DFT results

compound & space group & theory & remark & cell volume per atom [Å^3/atom] & measured \\
\hline
As$_{2}$S$_{2}$Se & P2$_{1}$/c & MACE-MPA-0+D3(BJ) (machine-learned potential) & doubtful: it relaxed to a cell whose proportions differ from the given one's by over 8% & 23.5 & - \\
Tl$_{3}$InCu$_{2}$Cl$_{4}$Br$_{4}$ & Amm2 & DFT-PBEsol & - & 25.6 & - \\
AlVO$_{4}$ & Fd-3m & DFT-r2SCAN & - & 10.9 & - \\
P$_{4}$N$_{6}$O & Pnnm & DFT-r2SCAN & - & 13.0 & - \\
FeRh$_{3}$Al$_{2}$ & P4/mmm & DFT-PBEsol & - & 13.1 & - \\
Ru$_{2}$RhAl$_{3}$ & P-3m1 & PET-OMat-S (machine-learned potential) & - & 13.5 & - \\
NaAg$_{3}$ZrSe$_{3}$S & R3m & GAM & - & 29.8 & - \\
Pb$_{4}$SnTe$_{5}$ & I4/mmm & PET-OMat-S (machine-learned potential) & - & 35.0 & - \\
Cs$_{2}$SnZn$_{2}$Te$_{4}$ & C2/m & DFT-r2SCAN & - & 36.4 & - \\
La2Ni2Zn & C2/m & HSE12 & - & 20.6 & - \\
V$_{3}$C$_{2}$ & R-3c & DFT-r2SCAN & - & 10.2 & - \\
Ba$_{3}$SrCu$_{4}$O$_{8}$ & Cm & DFT-PBEsol & - & 15.6 & - \\
InGa$_{4}$As$_{5}$ & I-4m2 & DFT-r2SCAN & - & 23.8 & - \\
TiFeH & Pmma & PET-OMat-S (machine-learned potential) & - & 9.4 & - \\
CaZnSi & P6$_{3}$/mmc & SevenNet-0 (machine-learned potential) & - & 21.4 & - \\
Zn$_{2}$In$_{2}$PNO$_{2}$ & Pm & DFT-PBEsol & - & 15.6 & - \\
BaPd2Al & Pmmn & DFT-PBEsol & - & 23.3 & - \\
CuAgAl$_{2}$STe$_{3}$ & P1 & DFT-r2SCAN & - & 26.4 & - \\
Ca$_{4}$MgTe$_{5}$ & Immm & DFT-r2SCAN & - & 31.4 & - \\
Al$_{4}$Si$_{2}$SeS & I-4 & MS2 & - & 22.5 & - \\
Ga$_{4}$Si$_{2}$SeS & I-4 & DFT-HSE06 & - & 22.5 & - \\
Mg$_{3}$La$_{2}$YAg$_{3}$ & Amm2 & DFT-PBEsol & - & 24.3 & - \\
B2 VRu & Pm-3m & DFT-PBEsol & - & 13.1 & volume 13.50 Å³/atom (diffraction) \\
Ga4SeS3 & C2/m & r²SCAN+D3(BJ) & - & 22.4 & - \\
Ta$_{8}$Sn & I4/mmm & DFT-r2SCAN & - & 18.4 & - \\
Cs$_{2}$KMoBr$_{6}$ & Fm-3m & optPBE-vdW & - & 37.5 & - \\
Ba$_{3}$CaMg$_{2}$ & P4/mmm & DFT-PBEsol & - & 42.9 & - \\
BaSnO$_{3}$ & R-3c & DFT (LDA) & - & 13.9 & BaSnO3 (Pm-3m): volume 13.87 Å³/atom (diffraction) \\
AgSnMnTe$_{3}$ & P2$_{1}$/m & DFT-PBEsol & - & 24.9 & - \\
post-perovskite MgGeO$_{3}$ & - & MACE-MPA-0 (machine-learned potential) & - & 9.4 & MgGeO3 (C2/c): volume 10.88 Å³/atom (293 K, diffraction) \\
LaAlO3 & P21/m & MACE-MPA-0+D3(BJ) (machine-learned potential) & - & 14.0 & LaAlO3 (Pm-3m): volume 11.11 Å³/atom (diffraction) \\
TaWMo$_{4}$RuIr & Pmm2 & DFT (LDA) & - & 15.1 & - \\